First-principles data

Calculations on A15 V3Pt in Pm-3n with WC yield a N(E) within ~0.2 eV of E_F of 1.345 states/eV per atom.

With PBEsol, we obtain for B1 YS (+1.6% biaxial strain in the (001) plane, other dimensions held) a basal-plane ρ_e-ph at 300 K of 25.46 μΩ cm, a phonon-limited electrical resistivity ρ_c at 300 K of 21.51 μΩ cm, an EPC constant λ of 0.697 and a mean free path of electrons at 300 K of 4.264 nm.

With PBEsol, we obtain for antifluorite Li2Se in #225 (remark: without LO-TO splitting) a maximum zone-center phonon frequency (no LO-TO splitting) of 352 cm-1.

With PBEsol, we obtain for antifluorite Na2Se (+3% uniaxial strain along [001], other dimensions held) a computed band gap of 1.91 eV.

With PET-OMAD-S (machine-learned potential), we obtain for hcp Cd in #194 (+1.5% biaxial strain in the (10-10) plane) an average volume per atom of 21.3 Å³/atom. When unstrained Cd (P63/mmc) is measured, the volume is 21.59 Å³/atom (diffraction).

With PBEsol, we obtain for cubic Cs3NaI4 in #221 an electron band mass of 0.39 m0.

With PBEsol, we obtain for β-brass (CuZn) in Pm-3m a bulk elastic modulus of 137 GPa. Experimentally, it has a bulk modulus of 116 GPa.

With PBE, we obtain for tetragonal B3N2P in #119 an electron band mass of 0.43 m0.

With optB88-vdW, we obtain for B2 RuAl in Pm-3m (+0.8% biaxial strain in the (001) plane) an average volume per atom of 13.6 Å³/atom. In experiments on unstrained RuAl (Pm-3m), the volume is 13.39 Å³/atom (diffraction).

Calculations on tetragonal PdPtGe in #119 with r2SCAN yield an electron-phonon resistivity at 300 K of 6.1 μΩ cm.

Calculations on trigonal TaMo2CN2 in #156 with PET-MAD-S 1.6 (machine-learned potential) yield an elastic stiffness coefficient c44 of 148.1 GPa, a VRH Poisson's ratio of 0.248, an aggregate compressional wave velocity V_P of 6.662 km/s, a transverse sound velocity v_t of the polycrystalline aggregate of 3.854 km/s and a θ_D from the mean sound velocity of 581.8 K.

Calculations on rhombohedral CaCN2 in #166 with HSEsol yield a computed lowest direct band-gap energy E_dir of 5.490 eV.

Calculations on rock-salt TiC in Fm-3m with PBEsol yield a ρ_calc of 5.021 g/cm3, a ⟨d_NN⟩ of 2.147 angstrom, a lattice parameter along the a axis of 4.295 angstrom and a Ti-site bond length averaged over the 6 nearest neighbours of 2.147 angstrom. In experiments on it, the density is 4.94 g/cm³ (fcc) and a = 4.31 Å (recommended value from several X-ray determinations).

Calculations on TiN in Fm-3m (on the lattice of HfN) with PBE yield an elastic stiffness coefficient c44 of 128.3 GPa, a VRH Poisson's ratio of 0.153, an aggregate compressional wave velocity V_P of 7.254 km/s, a transverse sound velocity v_t of the polycrystalline aggregate of 4.642 km/s and a θ_D from the mean sound velocity of 666.8 K. As measured, unstrained TiN (B1, Fm-3m) has a Debye temperature of 636 K (calorimetric, computed per mole of metal atoms only, low-temperature specific heat). As measured, unstrained TiN (Fm-3m) has a Poisson's ratio of 0.25, a longitudinal speed of sound of 9.4 km/s (Brillouin scattering) and a transverse speed of sound of 5.72 km/s (Brillouin scattering). As measured, unstrained TiN (cubic, Fm-3m) has a C44 of 163 GPa.

Calculations on tetragonal Ca3BN3 in #123 (-1.2% biaxial strain in the (001) plane) with PBEsol yield a minimum optical phonon frequency ω_min at the Γ point (imaginary modes negative) of 105.9 cm-1.

With PBE, we obtain for NbRuRhAl in P4mm an average volume per atom of 14.8 Å³/atom.

With PET-OMAD-S (machine-learned potential), we obtain for orthorhombic HfFeSi in #62 an average volume per atom of 14.1 Å³/atom.

With PBEsol on HSE06 bands with spin–orbit coupling, we obtain for 2H-SiC in #186 an isotropic average of the electron mobility at T = 300 K of 1578 cm²/(V s), a basal-plane component of the electron mobility tensor at 300 K of 1304 cm²/(V s), a mobility of electrons parallel to the c axis at T = 300 K of 2124 cm²/(V s), a mean μ_e in the strained plane at 300 K of 1304 cm²/(V s), an out-of-plane component of the electron mobility μ_n under in-plane strain (300 K) of 2124 cm²/(V s) and a hole mobility at 300 K averaged over x, y and z of 134.5 cm²/(V s). In experiments on SiC (4H, P63mc), the electron mobility is 1000 cm²/(V s) (in the basal plane, 298 K, low doping) and the electron mobility is 0.1 m²/(V s) (along c). In experiments on SiC (6-layer polytype, P63mc), the hole mobility is 90 cm²/(V s) (300 K, handbook's upper value for pure samples). In experiments on SiC (hexagonal polytype, listed as wurtzite, P63mc), the electron mobility is 400 cm²/(V s) (300 K).

Calculations on CrB-type NbB (-1% uniaxial strain along [010]) with SevenNet-0 (machine-learned potential) yield an average volume per atom of 11.5 Å³/atom. In experiments on unstrained NbB (Cmcm), the volume is 11.39 Å³/atom (diffraction).

Calculations on rhombohedral PbCdSe2 in #166 with PW91 yield an electron band mass of 0.19 m0.

Calculations on tetragonal PbTiO3 in #99 (+0.75% biaxial strain in the (001) plane) with r2SCAN0 yield a computed lowest direct band-gap energy E_dir of 4.388 eV.

With PBE, we obtain for NbW3 in Pm-3m (remark: without LO-TO splitting) a maximum zone-center phonon frequency (no LO-TO splitting) of 222 cm-1.

With PBE+D3(BJ), we obtain for tetragonal Sr2ZnN2 in #139 (remark: doubtful) a harmonic mean of the directional hole effective masses of 0.757 m0.

With PBEsol, we obtain for low cristobalite (SiO2) (at 1.5 GPa) a shear modulus (VRH average) of 38.31 GPa, a VRH Young's modulus of 67.13 GPa, an elastic stiffness coefficient c11 of 58.06 GPa, an elastic stiffness coefficient c12 of 7.82 GPa and an elastic stiffness coefficient c13 of -3.23 GPa. Experiment gives SiO2 (P41212) at ambient pressure a shear modulus of 39.1 GPa (single crystal, Brillouin scattering). Experiment gives SiO2 (P43212) at ambient pressure a C11 of 59.4 GPa (Brillouin scattering), a C12 of 3.8 GPa (Brillouin scattering) and a C13 of -4.4 GPa (Brillouin scattering). Experiment gives SiO2 (α-cristobalite, P41212) a Young's modulus of 65.17 GPa (298 K, isotropic aggregate average from single-crystal elastic constants).

Calculations on rhombohedral NaN3 with r2SCAN yield an average volume per atom of 14.2 Å³/atom.

With PBEsol, we obtain for cubic Ga4AsN3 in #215 a computed band gap of 0.00 eV.

Calculations on rhombohedral HfMg2B6 in #166 with LDA (remark: doubtful: it includes the strain energy of another functional's geometry) yield a mixing energy relative to MgB2 and HfB2 in the P6/mmm structure of 72.07 meV per atom.

Calculations on tetragonal B2NAs in #115 with HSE06 yield a computed lowest direct band-gap energy E_dir of 0.766 eV.

With EAM (force field), we obtain for hcp Al an average volume per atom of 17.0 Å³/atom. When Al (Fm-3m) is measured, the volume is 16.60 Å³/atom (diffraction).

Calculations on cubic Mg2Si in #225 with GW (G₀W₀@PBE) yield a computed band gap of 0.54 eV. Measurements on it find a band gap of 0.77 eV (antifluorite, 0 K).

With LDA, we obtain for tetragonal BAl2P2As in #119 a transverse sound velocity v_t of the polycrystalline aggregate of 4.201 km/s and a θ_D from the mean sound velocity of 535.7 K.

With EAM (force field), we obtain for tetragonal TiCuAl in #107 (remark: doubtful: it relaxed to a cell whose proportions differ from the given one's by over 8%; without LO-TO splitting) a maximum zone-center phonon frequency (no LO-TO splitting) of 261 cm-1.